Simulation summary

AgCo4 (space group I4/m) | DFT (r2SCAN) | total magnetic moment per atom 1.46 μB per atom
cubic MnIrCoGe (space group F-43m) | DFT (r2SCAN) | N(E) within ~0.2 eV of EF 0.254 states/eV per atom | mean carrier speed at the Fermi energy 6.217 10⁵ m/s | spin polarization ratio near the Fermi energy 82.27 % | G_Hill 78.62 GPa | VRH-averaged elastic modulus E 210.2 GPa | C11 277.6 GPa
Zr10CrW (space group P-1) | hybrid DFT (HSE06) | computed electronic band gap 0.00 eV
orthorhombic Cu2PbSe2Te (space group Imm2) | r²SCAN+rVV10 | V/N 25.5 A^3/atom
cubic CaTiSe3 (space group Pm-3m) | DFT (PBEsol) | 589 nm reflectivity 61.91 % | refractive index at 589 nm 1.646 | extinction coefficient at 589 nm 3.207 | refractive index at 193 nm 2.054 | extinction coefficient at 193 nm 1.656
tetragonal CeCu2Si2 (space group I4/mmm), external pressure of 8 GPa | MACE-MPA-0 (machine-learned potential) | V/N 15.5 A^3/atom; vs observed: CeCu2Si2 (I4/mmm) at ambient pressure: volume 16.59 Å³/atom (198 K, diffraction)
orthorhombic IrMoO5 (space group Amm2), external pressure of 2 GPa | DFT (LDA) | computed electronic band gap 0.00 eV
trigonal HfSn2SSe5 (space group P3m1), uniaxial [1-100] strain of -1.5% | HSE06+D3 | computed electronic band gap 1.23 eV
orthorhombic FeCuNi3 (space group Imm2) | DFT (PBEsol) | total magnetic moment per atom 0.83 μB per atom
monoclinic NbTe3 (space group P21/m) | r²SCAN+D3(BJ) | N(E) within ~0.4 eV of EF 0.470 states/eV per atom
Cd3ZnSe4 (space group P-43m) | DFT (PBEsol) (remark: without LO-TO splitting) | ω_max(Γ) 198 cm^-1
monoclinic Mn2P2O7 (space group P21/c) | DFT (r2SCAN) | heat of formation -2.40 eV/atom
cubic Pb6SiSe8 (space group F-43m) | MACE-MPA-0 (machine-learned potential) | V/N 40.0 A^3/atom
FeIn2S4 (space group I-4), -1% biaxial strain in the (110) plane | DFT (r2SCAN) | computed electronic band gap 0.28 eV; vs observed: unstrained FeIn2S4 (alloy, Fd-3m): band gap 1.45 eV (80 K, optical transmission)
orthorhombic In3Al2B3P8 (space group P222) | DFT (LDA) | hole eff. mass (directional harmonic avg.) 0.244 m₀
cubic Pb2SnTiO6 (space group Fm-3m), (001) biaxial strain, ε = +2.25% | hybrid DFT (HSE06) | computed direct band gap 3.372 eV